We ran r2SCAN+rVV10 on InNb5Te3 in Cm and found that its volume is 21.4 Å³/atom. When AgCuZnSiS4 in I-4 is calculated with DFT-HSE06, the volume is 19.7 Å³/atom. Experimentally, PbO (P4/nmm) has a volume of 19.84 Å³/atom (diffraction). When plumbous oxide (PbO) in P6_3mc is calculated with DFT-r2SCAN, the volume is 21.6 Å³/atom. We ran r2SCAN+rVV10 on Nb3Se8Br4 in Ccce and found that its volume is 26.7 Å³/atom. In experiments on AgTaO3 (R3c), the volume is 12.10 Å³/atom (diffraction). We ran r2SCANh on silver tantalate (AgTaO3) in R-3c and found that its volume is 12.1 Å³/atom. We ran r2SCAN+rVV10 on barium titanium antimonide (BaTi3Sb4) in Fmmm and found that its volume is 24.5 Å³/atom. When thallium rhenium oxide (TlRe2O8) in P-1 is calculated with r2SCAN+rVV10, the volume is 16.6 Å³/atom. We ran DFT-r2SCAN on lanthanum oxide nitrate (LaO(NO3)) in P-62m and found that its volume is 13.1 Å³/atom. We ran DFT-r2SCAN on Y2Co14B in P42/mnm and found that its volume is 12.4 Å³/atom. When intermetallic Pt2Al3 in P-3m1 is calculated with DFT-r2SCAN, the volume is 15.9 Å³/atom. As measured, TiAg (P4/mmm) has a volume of 17.17 Å³/atom (diffraction). We ran DFT-r2SCAN on TiAg in P-3m1 and found that its volume is 17.4 Å³/atom. We ran DFT-r2SCAN on Ta3RhGe2C in F-43m and found that its volume is 14.6 Å³/atom. We ran DFT-r2SCAN on lead chromium osmium oxide (Pb8Cr7OsO32) in P1 and found that its volume is 14.8 Å³/atom. When Mg5NiO6 in Amm2 is calculated with r2SCAN+U, the volume is 11.0 Å³/atom. We ran DFT-r2SCAN on Cu2VI5 in Cm and found that its volume is 31.4 Å³/atom. When hafnium indium lead nitride (Hf4InPb2N2) in P6_3/mmc is calculated with DFT-r2SCAN, the volume is 19.4 Å³/atom. When intermetallic Os5GaAl7 in I4mm is calculated with DFT-r2SCAN, the volume is 13.7 Å³/atom. When barium strontium oxide (BaSrO2) in R-3m is calculated with DFT-r2SCAN, the volume is 19.2 Å³/atom. When Ag2ZnO4 in Fddd is calculated with DFT-r2SCAN, the volume is 13.2 Å³/atom. When TaW3 in Immm is calculated with DFT-r2SCAN, the volume is 16.3 Å³/atom. We ran DFT-r2SCAN on zinc aluminum chromium oxide (ZnAlCrO4) in P4_122 and found that its volume is 9.8 Å³/atom. When intermetallic Ta3In in Pm-3n is calculated with DFT-r2SCAN, the volume is 18.6 Å³/atom. In experiments on BiO2 (P21/m), the volume is 23.80 Å³/atom (298 K, diffraction). When dibismuth tetroxide (BiO2) in C2/c is calculated with DFT-r2SCAN, the volume is 14.2 Å³/atom. We ran DFT-r2SCAN on Li2ThGe2 in I4/mmm and found that its volume is 19.4 Å³/atom.